Computed values

GaAl3N4 in P-43m, -2% biaxial strain in the (001) plane
functional: r²SCAN
calculated energy band gap: 3.88 eV
experiment: Al0.75Ga0.25N (alloy, wurtzite, P63mc): band gap = 5.25 eV (film, 300 K, deep-UV photoluminescence)

As3N5 in Imm2, -1.2% biaxial strain in the (100) plane
functional: PBEsol
conduction-band effective mass: 0.23 mₑ

WVSe₄ in P-6m2, [1-100] axis strained uniaxially by -2.25%
functional: PBE+D3(BJ)
strain averaged over the two transverse directions: 0.451 %

TiSiC2 in P63mc
functional: MACE-MPA-0 (machine-learned potential)
formation enthalpy: -0.12 eV/atom

Zn4S2SeTe in Pmm2, -3% biaxial strain in the (010) plane, other dimensions held
functional: PBEsol
lowest zone-centre optic mode frequency (negative when imaginary): 34.79 cm-1

CaZrC₄ in P-1, (001)-plane biaxial strain: +3.6%
functional: r²SCAN
volume per atom: 13.5 Å³ per atom

ordered CdS₀.₂₅Se₀.₃₇₅Te₀.₃₇₅ in Pm
functional: Stillinger-Weber (force field)
volume per atom: 29.1 Å³ per atom

Ti₃Sn in Pm-3m
functional: PBEsol
remark: doubtful
average v_F: 1.945 10⁵ m/s